- TiSiO4 (space group Cmmm), -0.8% biaxial strain in the (010) plane: DFT (PBE) (remark: without LO-TO splitting) highest phonon wavenumber at q = 0 (without LO–TO splitting) 840 cm-1
- ThP (space group Pm-3m): PET-OMat-S (machine-learned potential) (remark: without LO-TO splitting) highest phonon wavenumber at q = 0 (without LO–TO splitting) 188 cm-1
- Pb2TiZrO6 (space group P4/mmm): MACE-MPA-0 (machine-learned potential) (remark: without LO-TO splitting) highest phonon wavenumber at q = 0 (without LO–TO splitting) 716 cm-1
- ZrPtSi (space group F4̄3m), -1% biaxial strain in the (001) plane: DFT (PBE) (remark: without LO-TO splitting) highest phonon wavenumber at q = 0 (without LO–TO splitting) 266 cm-1
- nickel monoaluminide (NiAl) (space group P6̄m2): DFT (PBEsol) (remark: without LO-TO splitting) highest phonon wavenumber at q = 0 (without LO–TO splitting) 373 cm-1
- W₃Nb (space group Cmmm): DFT (PBEsol) (remark: without LO-TO splitting) highest phonon wavenumber at q = 0 (without LO–TO splitting) 232 cm-1
- SrSnRhO₄ (space group I4mm): MACE-MPA-0 (machine-learned potential) (remark: without LO-TO splitting) highest phonon wavenumber at q = 0 (without LO–TO splitting) 601 cm-1
- CdZnSSe (space group P3m1), -1.6% uniaxial strain along [0001]: r2SCAN meta-GGA (remark: without LO-TO splitting) highest phonon wavenumber at q = 0 (without LO–TO splitting) 286 cm-1
- Ni₂AsSb (space group P6̄m2): DFT (PBEsol) (remark: without LO-TO splitting) highest phonon wavenumber at q = 0 (without LO–TO splitting) 290 cm-1
- CdZnAs₄ (space group F222): PET-OMat-S (machine-learned potential) (remark: without LO-TO splitting) highest phonon wavenumber at q = 0 (without LO–TO splitting) 245 cm-1
- NbTaC₂ (space group R3̄m), on the lattice of HfTaC2: DFT (PBEsol) (remark: without LO-TO splitting) highest phonon wavenumber at q = 0 (without LO–TO splitting) 629 cm-1
- calomel (mercurous chloride), on the lattice of HgBr: PBEsol+D3(BJ) (remark: doubtful: it relaxed to a cell whose proportions differ from the given one's by over 8%; without LO-TO splitting) highest phonon wavenumber at q = 0 (without LO–TO splitting) 260 cm-1 [expt.: unstrained HgCl (I4/mmm): highest zone-centre phonon = 270 cm⁻¹ (A1g symmetric Hg-Cl stretch, Raman)]
- Ba2SnZrO6 (space group P4/mmm): PBE+D3(BJ)-ATM (remark: without LO-TO splitting) highest phonon wavenumber at q = 0 (without LO–TO splitting) 697 cm-1
- Zr₅C₂P₃ (space group R3̄m): MACE-MPA-0 (machine-learned potential) (remark: without LO-TO splitting) highest phonon wavenumber at q = 0 (without LO–TO splitting) 538 cm-1
- NiCdZn2 (space group P4/mmm): PET-OMat-S (machine-learned potential) (remark: without LO-TO splitting) highest phonon wavenumber at q = 0 (without LO–TO splitting) 201 cm-1
- antimony telluride (Sb₂Te₃) (space group R3̄m), at 2 GPa: PBE+D3 (remark: without LO-TO splitting) highest phonon wavenumber at q = 0 (without LO–TO splitting) 165 cm-1 [expt.: Sb2Te3 (rhombohedral, R-3m) at ambient pressure: highest zone-centre phonon = 165 cm⁻¹ (Raman spectroscopy)]
- tin (Sn) (space group P6₃/mmc): GFN1-xTB (tight binding) (remark: without LO-TO splitting) highest phonon wavenumber at q = 0 (without LO–TO splitting) 221 cm-1 [expt.: Sn (β-Sn, I41/amd): highest zone-centre phonon = 132.5 cm⁻¹ (Γ5 mode, neutron scattering)]
- platinum ditelluride (PtTe₂) (space group P3̄m1): r2SCAN+rVV10 (remark: without LO-TO splitting) highest phonon wavenumber at q = 0 (without LO–TO splitting) 169 cm-1
- Ga2S3 (space group R-3c), on the lattice of In2S3: DFT (PBE) (remark: without LO-TO splitting) highest phonon wavenumber at q = 0 (without LO–TO splitting) 243 cm-1 [expt.: unstrained Ga2S3 (Cc): highest zone-centre phonon = 407 cm⁻¹ (powder, Raman scattering)]
- ZrHf₃O₈ (space group P2/m), on the lattice of ZrTi3O8: DFT (PBE) (remark: without LO-TO splitting) highest phonon wavenumber at q = 0 (without LO–TO splitting) 867 cm-1
- β-cobalt aluminide, +1.5% uniaxial strain along [001]: DFT (PBEsol) (remark: without LO-TO splitting) highest phonon wavenumber at q = 0 (without LO–TO splitting) 339 cm-1
- SnGeO₄ (space group Cmmm), +0.5% biaxial strain in the (001) plane: DFT (PBEsol) (remark: without LO-TO splitting) highest phonon wavenumber at q = 0 (without LO–TO splitting) 764 cm-1
- Ta₂AsP (space group P6̄m2): DFT (PBE) (remark: without LO-TO splitting) highest phonon wavenumber at q = 0 (without LO–TO splitting) 366 cm-1
- InBPSb (space group R3m), at 3 GPa: r2SCAN meta-GGA (remark: without LO-TO splitting) highest phonon wavenumber at q = 0 (without LO–TO splitting) 702 cm-1
- RuTiO₄ (space group Cmmm): DFT (PBE) (remark: without LO-TO splitting) highest phonon wavenumber at q = 0 (without LO–TO splitting) 732 cm-1
- CoNi₂Ge₆ (space group P3̄m1): SevenNet-0 (machine-learned potential) (remark: without LO-TO splitting) highest phonon wavenumber at q = 0 (without LO–TO splitting) 236 cm-1
- AgO₄I (space group I4̄2m), -0.5% biaxial strain in the (001) plane: PBE+D3(BJ) (remark: without LO-TO splitting) highest phonon wavenumber at q = 0 (without LO–TO splitting) 764 cm-1
- barium germanate (BaGeO₃) (space group P6₃mc): rigid-ion Morse (force field) (remark: doubtful; without LO-TO splitting) highest phonon wavenumber at q = 0 (without LO–TO splitting) 899 cm-1
- In₂GaAlS₆ (space group P6̄m2), at 4 GPa: DFT (PBEsol) (remark: without LO-TO splitting) highest phonon wavenumber at q = 0 (without LO–TO splitting) 476 cm-1
- K₂TaVS₆ (space group P4/mmm): SevenNet-0 (machine-learned potential) (remark: without LO-TO splitting) highest phonon wavenumber at q = 0 (without LO–TO splitting) 351 cm-1
- SrAgSF (space group P4/nmm), -3.6% uniaxial strain along [001]: DFT (PBEsol) (remark: without LO-TO splitting) highest phonon wavenumber at q = 0 (without LO–TO splitting) 311 cm-1
- chalcopyrite magnesium silicon phosphide, -1.6% uniaxial strain along [001]: DFT (PBEsol) (remark: without LO-TO splitting) highest phonon wavenumber at q = 0 (without LO–TO splitting) 483 cm-1